[GGA-PBE] B2 TiRu, (110) slab, 8.7 Å film: mean distance to the nearest neighbour = 2.605 Å, distance between the film's outermost nuclei = 6.531 Å, shortest distance between two atoms = 2.544 Å
[GGA-PBEsol] orthorhombic SnS [#62], (010) slab, 6.0 Å film (remark: doubtful): electron affinity = 4.24 eV; vs expt.: SnS (Pnma): electron affinity = 3.65 eV (single crystal, 300 K, XPS and IPES)
[GGA-PBEsol] PdPt3Ge2Si2 [Pm]: volume = 15.5 Å³/atom
[MACE-MPA-0 (machine-learned potential)] Co₂FeAl [#123]: volume = 11.7 Å³/atom
[GGA-PBEsol] rhombohedral Al₄C₃, (11-20) slab, 8.3 Å film: electron affinity = 3.86 eV
[r²SCAN] MoSeTe [R3m], sheet, 3 layers (remark: doubtful): electron affinity = 3.42 eV
[PET-OMAD-S+D3(BJ) (machine-learned potential)] ordered Bi₄Te₂.₅Se₀.₅ [#10]: bulk modulus = 46 GPa
[GGA-PBEsol] Si2GeN4 [P21/m], neutral Ge interstitial, 28-atom cell: largest shift of a host atom = 0.189 Å
[GGA-PBEsol] monoclinic InGaO₃, (100) slab, 19.1 Å film: surface energy = 0.50 J/m2
[GGA-PBEsol] Cd₃Ga₂O₆ [#8], neutral Cu in an interstitial position, 33-atom cell: computed gap between filled and empty levels = 0.000 eV
[EAM (force field)] B2 WMo [Pm-3m], (110) surface, 8.9 Å film: surface energy = 2.39 J/m2
[revPBE] Mo, (110) slab, 17.9 Å film (remark: doubtful: it includes the strain energy of another functional's geometry): surface energy = 2.77 J/m2; vs expt.: Mo (Im-3m): mean surface energy = 1.96 J/m² (solid-vapor, at the melting point)
[SCAN] TaSiC₂ [#156], P substituting for C (next to 3 Si and 1 Ta), 25% P (remark: doubtful: the average over energy may be far from the value at the Fermi level itself, and can even change the other way): density of states within about 0.4 eV of the Fermi level = 0.283 states/eV per atom
[GGA-PBE] CoNiSi₄ [#12], (100) slab, 18.6 Å film: density of states within about 0.2 eV of the Fermi level = 0.208 states/eV per atom
[GGA-PBE] GeSb₂Se₄ [#160] (remark: doubtful: the gap is so narrow that the bands may be inverted): mean electron mass = 0.14 m_e
[HSE06@PBE] ordered Ga₁.₅Al₀.₅O₃ [#8], neutral vacant O site (site 6 of 6), 30-atom cell: computed widest gap near the Fermi level = 3.180 eV, computed gap between filled and empty levels = 3.180 eV; vs expt.: Ga1.5Al0.5O3 (alloy, monoclinic beta, C2/m): band gap = 5.15 eV (film, XPS energy loss onset)
[GGA-PBEsol] wurtzite GaAs [#186], (11-20) slab, 6.0 Å film: electron affinity = 4.53 eV; vs expt.: GaAs (F-43m): electron affinity = 4.07 eV (p-type)
[PBE+D3(BJ)] ScAlB₁₀N₁₂ [#44]: mean distance from Sc to its 3 nearest neighbours = 1.907 Å
[r²SCAN] ordered Ge₀.₅Si₂.₅N₄ [#6], Ga substituting for Si (site 4 of 5), 20% Ga: net spin moment of the cell = 1 μB, largest spin moment on one atom = 0.402 μB
[GGA-PBE] LiBaBi [#189], (10-10) slab, 14.5 Å film: mean distance to the nearest neighbour = 3.240 Å, distance between the film's outermost nuclei = 13.38 Å, shortest distance between two atoms = 3.094 Å
[WC] FeNi [Pm-3m]: volume = 11.2 Å³/atom; vs expt.: FeNi (P4/mmm): volume = 11.49 Å³/atom (diffraction)
[r2SCAN+D4] Bi4InSbTe9 [Cm] (remark: doubtful: it includes the strain energy of another functional's geometry): energy of formation = -0.25 eV/atom
[HSEsol] In₃P₂As [#44]: computed band gap = 0.88 eV
[GGA-PBE] AlGa5Se6, neutral Ga vacancy (site 3 of 3) in a sheet, 36-atom cell: net spin moment of the cell = 1 μB, largest spin moment on one atom = 0.112 μB